| crystal | symmetry | case | method | remark | result | measured |
|---|---|---|---|---|---|---|
| PtNi2Pb | I-4m2 | - | LDA (VWN) | - | density of states within about 0.2 eV of the Fermi level 0.794 states/eV per atom; mean Fermi velocity 3.547 10⁵ m/s | - |
| orthorhombic GaAl₇N₈ | Cmmm | - | MS-PBEl | - | calculated band gap 3.96 eV | - |
| tetragonal Zn₅Ag | P4/mmm | - | MACE-MPA-0 (machine-learned potential) | without LO-TO splitting | highest zone-center phonon frequency 138 cm⁻¹ | - |
| tetragonal Au₅Cu | P4/mmm | - | HSE06 | - | volume 16.7 Å³ per atom | - |
| LiGaSe2 | I-42d | - | AM05 | - | calculated band gap 2.19 eV | band gap 3.3 eV (powder, diffuse reflectance) |
| cubic TiAu₂Ga | Fm3̄m | - | PET-OMAD-S (machine-learned potential) | - | volume 16.2 Å³ per atom | - |
| tetragonal Sr₂SeF₂ | I4/mmm | - | PBEsol | - | static dielectric constant 12.5 | - |
| rhombohedral Ag₂CaGeCl₆ | R3 | - | PBEsol | - | volume 24.2 Å³ per atom | - |
| rhombohedral Cu₂Ga₂O₅ | R3m | - | r2SCAN | - | density 5.947 g/cm³; mean distance to the nearest neighbour 1.936 Å; lattice constant a 3.119 Å; lattice constant c 34.45 Å; mean distance from the Cu site to its 4 nearest neighbours 1.963 Å | - |
| Cs2KCdF6 | C2/m | - | r2SCAN | doubtful | bulk modulus 35 GPa | - |
| orthorhombic silicon diselenide | Ibam | at 2 GPa | SevenNet-l3i5+D3(BJ) (machine-learned potential) | - | volume 24.0 Å³ per atom | SiSe2 (Ibam) at ambient pressure: volume 28.25 Å³/atom (diffraction) |
| Ni3Sn-type Ni₃In | - | biaxially strained by +4.5% in the (112̄0) plane | PBEsol | without LO-TO splitting | highest zone-center phonon frequency 269 cm⁻¹ | - |
| Ga7P2As3Sb2 | R3m | - | PET-MAD-S 1.6 (machine-learned potential) | without LO-TO splitting | highest zone-center phonon frequency 355 cm⁻¹ | - |
| trigonal BaCu₂GeS₄ | P3₁21 | (0001) in-plane biaxial strain of +1.6%, no out-of-plane cell relaxation | PBEsol | doubtful | mean electronic relative permittivity 8.523; long-wavelength refractive index (mean over directions) 2.919 | - |
| tetragonal RbCsMgBrCl₃ | I4mm | - | r2SCAN | - | density 3.229 g/cm³; mean distance to the nearest neighbour 2.819 Å; lattice constant a 5.062 Å; lattice constant c 17.22 Å; mean distance from Cl to its nearest neighbour 2.516 Å; mean distance from Br to its nearest neighbour 2.717 Å | - |
| InGe2 | C2/m | - | HISS | doubtful; without LO-TO splitting | highest zone-center phonon frequency 127 cm⁻¹ | - |
| Nb2Co3Al | Cmmm | - | PBEsol | - | density of states within about 0.2 eV of the Fermi level 1.024 states/eV per atom | - |
| rhombohedral AlSiP | R3m | biaxially strained by +2.25% in the (112̄0) plane | PET-MAD-S 1.6 (machine-learned potential) | - | energy relative to the unstrained cell 11.21 meV/atom; mean in-plane stress, positive in tension 3.804 GPa | - |
| alpha-cadmium diphosphide | - | -1.5% [010] uniaxial strain, lateral dimensions fixed | PBEsol | - | calculated band gap 1.31 eV | unstrained CdP2 (phase not stated): band gap 1.93 eV (approximate) |
| Ti2Ru6B | Fm-3m | - | HSE06 | without LO-TO splitting | highest zone-center phonon frequency 646 cm⁻¹ | - |
| monoclinic Cs₂Mg₂Au₂SeS₃ | Cm | - | HSE06 | - | calculated band gap 3.09 eV | - |
| Y3As2Bi | P-3m1 | -0.8% biaxial strain in the (0001) plane | HSE06 | - | calculated band gap 0.00 eV | - |
| tetragonal HfTiZnGa | I4̄m2 | - | HSE03+SOC | - | volume 16.9 Å³ per atom | - |
| TiGaSi | Cmcm | +2.4% biaxial strain in the (001) plane | LDA | - | volume 14.8 Å³ per atom | - |
| Mo2GaC | P-6m2 | - | PBEsol | - | density of states within about 0.2 eV of the Fermi level 0.579 states/eV per atom; mean Fermi velocity 3.774 10⁵ m/s; shear modulus (Hill average) 128.7 GPa; Young's modulus (Hill average) 325.9 GPa; elastic constant C11 365.7 GPa; elastic constant C12 189.2 GPa | - |
| rhombohedral InAlN₂ | R3̄m | - | r2SCAN | - | lattice constant a 3.076 Å; lattice constant c 15.29 Å; density 6.754 g/cm³; mean distance to the nearest neighbour 2.140 Å; shortest distance from N to its first shell of neighbours 2.091 Å; longest distance from N to its first shell of neighbours 2.289 Å | - |
| monoclinic Y₂La₂ON₃ | Pm | - | HSE06 | - | calculated band gap 0.00 eV | - |
| tetragonal WMo₅Al₂ | P4̄m2 | - | r2SCAN+D3(BJ)+SOC | - | density of states within about 0.2 eV of the Fermi level 0.429 states/eV per atom | - |
| triclinic Bi₂AsPSe₈ | P1 | - | rVV10 | - | calculated smallest direct gap 0.804 eV | - |
| beta-Ga2O3 | C2/m | -0.8% uniaxial strain along [100] | PBEsol | without LO-TO splitting | highest zone-center phonon frequency 733 cm⁻¹ | unstrained Ga2O3 (beta (monoclinic), C2/m): highest zone-centre phonon 766.2 cm⁻¹ (single crystal, Raman spectroscopy) |
| Ta2V4C3 | P3m1 | - | SevenNet-0 (machine-learned potential) | without LO-TO splitting | highest zone-center phonon frequency 577 cm⁻¹ | - |
| orthorhombic ScCo₂B₂ | Fddd | - | HSE06 | - | density of states within about 0.2 eV of the Fermi level 0.330 states/eV per atom | - |